Calculations on RhSbTe (space group P213) with HSE06 yield a calculated direct band gap of 1.00 eV and a calculated band gap with SOC of 0.75 eV.
Calculations on Mg6VO8 (space group Fm-3m) with r²SCANh yield a calculated direct band gap of 2.10 eV, a ρ_calc of 3.67 g/cm³ and an energy above the convex hull of competing phases of 27 meV per atom.
Calculations on sodium metagallate (space group R-3m) with HSE06 yield a calculated direct band gap of 5.32 eV.
Calculations on GaZnAsS (space group Pmn21) with HSE06 yield a calculated direct band gap of 1.94 eV and a calculated band gap with SOC of 1.91 eV.
Calculations on B-type samarium sesquioxide with HSE06 (remark: 4f levels left out) yield a calculated direct band gap of 5.41 eV and a calculated band gap with SOC of 5.24 eV. As measured, Sm2O3 (B-form, C2/m) has an optical gap of 5.04 eV (film, 298 K, UV absorption edge).
Calculations on Ga-jadeite (GaNaSi2O6) with HSE06 yield a calculated direct band gap of 6.63 eV.
Calculations on BNT (space group R3) with HSE06 yield a calculated direct band gap of 4.28 eV, a calculated band gap with SOC of 3.88 eV, a ρ_calc of 6.01 g/cm³ and an energy above the convex hull of competing phases of 16 meV per atom. In the lab, Bi0.5Na0.5TiO3 (rhombohedral perovskite, R3c) shows a band gap of 3.07 eV (powder, UV-vis absorption) and a band gap of 3.3 eV. In the lab, Na0.5Bi0.5TiO3 (alloy, rhombohedral perovskite, R3c) shows a density of 6.01 g/cm³ (ceramic, X-ray density, powder XRD Rietveld).
Calculations on BiAl2As (space group I-42d) with HSE06+D3 yield a calculated direct band gap of 1.49 eV, a ρ_calc of 5.42 g/cm³ and an energy above the convex hull of competing phases of 64 meV per atom.
With HSE06, we obtain for ordered Ba0.5Ca0.5TiO3 (space group P4/mmm) a calculated direct band gap of 3.58 eV, a ρ_calc of 5.12 g/cm³ and an energy above the convex hull of competing phases of 35 meV per atom.
Calculations on TiZr2SiO8 (space group P2) with HSE06 yield a calculated direct band gap of 4.37 eV.
Calculations on CaLi4P2 (space group R-3m) with r²SCANh yield a calculated direct band gap of 2.98 eV, a ρ_calc of 1.86 g/cm³ and an energy above the convex hull of competing phases of 4 meV per atom.
With HSE06, we obtain for CdMgPbO4 (space group Imma) a calculated direct band gap of 2.03 eV.